crystal  symmetry  system  theory  remark  result  experiment
ordered Sn0.25Si0.25Ge0.5  No. 160  neutral Ge_Si (site 2 of 2), 32-atom cell, chemical potentials of the pure elements  DFT (PBE)  -  E_form -0.2 eV  -
PdPtTe2  No. 160  -  rev-vdW-DF2  doubtful  enthalpy of formation -0.3 eV per atom  -
GeSi2N4  No. 11  (010) face, 5.9 Å thin film  WC  -  calculated bandgap energy 1.6 eV  -
InAlPSb  P1  Si substituting for Al (site 3 of 3), 1 in 6  DFT (PBE)  -  lattice parameter a 4.285 Å; unit-cell parameter b 7.460 Å; lattice constant c 11.28 Å; ⟨d⟩ from the doped site to its 4 NNs 2.463 Å; relative change in volume per atom -0.047 %  -
Hf2Cd  No. 139  (001) face, 13.7 Å thin film  MACE-MPA-0 (machine-learned potential)  -  surface energy γ 2.5 J m-2  -
Ba2HfPbO6  No. 123  -  HSE06 hybrid DFT  -  calculated bandgap energy 1.5 eV  -
ditantalum pentoxide (Ta2O5)  No. 65  (010) face, 13.0 Å thin film  PBE0@PBE  -  electron affinity 3.8 eV  Ta2O5 (phase not stated): electron affinity 3.3 eV
Ta5NbN6  No. 6  -  r2SCAN+rVV10  -  near-Fermi-level density of states (DOS, window half-width ≈ 0.4 eV) 0.100 states/eV per atom  -
ordered In0.5Ga0.5S  -  2D sheet  SevenNet-0 (machine-learned potential)  -  enthalpy of formation -0.6 eV per atom  -
Sc2GaN3  No. 139  (110) face, 8.8 Å thin film  DFT (PBEsol)  -  mean nearest-neighbour (NN) spacing 2.127 Å; z_max − z_min of the slab's atomic positions 6.596 Å; minimum atomic pair distance r_min 2.071 Å  -
rhombohedral SbI3  R-3  -  PBE+D3(BJ)  -  volume 40 A^3/atom  volume 42.20 Å³/atom (diffraction)
polar orthorhombic hafnium(IV) oxide  No. 29  -  HSE06 hybrid DFT  -  calculated direct gap Eg,dir 6.164 eV  HfO2 (phase not stated): smallest direct gap 5.9 eV
In2GaAl2Sb5  Imm2  (100) surface, 9.1 Å film  DFT-LDA  -  VBM depth below vacuum 4.9 eV  -
β-zirconium chloronitride  -  2D sheet, N = 2 layers  PBE+D3(BJ)  -  VBM depth below vacuum 6.6 eV  -
elemental gallium-I  -  (010) face, 15.5 Å thin film  PBE+D3(BJ)  doubtful: it includes the strain energy of another functional's geometry  surface energy γ 1.1 J m-2  Ga (Cmce): mean surface energy 0.767 J/m² (283 to 293 K)
GaAlNP  No. 160  -  MACE-MPA-0 (machine-learned potential)  -  enthalpy of formation -0.6 eV per atom  -
VSnSe4  No. 10  2D sheet, N = 2 layers  PBE+D3(BJ)  -  energy of cleavage 0.5 J m-2  -
LiNbO3-type lithium metatantalate  -  neutral Ta_Li, calculated in a cell of 40 atoms  WC  -  total magnetization of the cell 1.999 Bohr magnetons; maximum atom-resolved spin moment 0.726 Bohr magnetons  -
zincblende gallium mononitride  -  (110) face, 7.9 Å thin film  HSE06@PBE  -  calculated bandgap energy 2.8 eV  bulk GaN (cubic, F-43m): band gap 3.23 eV (300 K)
Fe2CoNi  No. 123  (110) face, 6.8 Å thin film  DFT (PBE)  -  workfunction 4.3 eV  -
Sc3In2AlN6  C2/m  -  DFT (PBE)  -  bulk modulus 186 GPa  -
ZrSc2Ru3P3  No. 38  -  rSCAN  doubtful: it includes the strain energy of another functional's geometry  mixing energy relative to ScRuP and ZrRuP in the P-62m structure 7.216 meV atom⁻¹  -
Ga2AlPAs2  No. 44  (010) face, 12.0 Å thin film  DFT-LDA  doubtful: it includes the strain energy of another functional's geometry  surface energy γ 0.8 J m-2  -
zincblende hafnium(IV) carbide  -  (110) face, 14.3 Å thin film  DFT (PBE)  -  calculated direct gap Eg,dir 0.386 eV  -
ZrPbSi3Ge5  Imm2  -  DFT (PBE)  -  near-Fermi-level density of states (DOS, window half-width ≈ 0.4 eV) 0.312 states/eV per atom  -
ordered Sn0.5Ge0.5Se0.5S0.25Te0.25  No. 6  -  rSCAN  doubtful: it includes the strain energy of another functional's geometry  mixing energy relative to Sn2Ge2Se3Te and Sn2Ge2S3Te in the Pm structure -3.203 meV atom⁻¹  -
Rb4HCl3  P4/mmm  (110) surface, 12.9 Å film  HSE06@PBE  -  electron affinity 0.8 eV  -
MnCo  No. 221  (110) face, 9.9 Å thin film  optB86b-vdW  -  near-Fermi-level density of states (DOS, window half-width ≈ 0.2 eV) 1.183 states/eV per atom; spin polarization near EF 38.50 %; maximum atom-resolved spin moment 3.165 Bohr magnetons  -
ordered W0.75Mo0.25S2  No. 187  -  GFN1-xTB (tight binding)  -  calculated width of the largest electronic gap close to EF 0.812 eV; calculated E_LUMO − E_HOMO 0.812 eV  W0.75Mo0.25S2 (alloy, P63/mmc): optical gap 1.9 eV (1 layer, reflectance contrast at room temperature)
Ag2PbHfSe4  No. 5  -  HSE06@PBE  -  calculated bandgap energy 2.2 eV  -
ordered Sn0.2Ge0.8Se0.2Te0.8  No. 8  -  rVV10  -  lattice parameter a 7.408 Å; unit-cell parameter b 4.277 Å; lattice constant c 18.68 Å  -
HfTiN  No. 31  (100) face, 7.9 Å thin film  DFT (PBE)  -  mean nearest-neighbour (NN) spacing 2.064 Å; z_max − z_min of the slab's atomic positions 6.221 Å; minimum atomic pair distance r_min 1.939 Å  -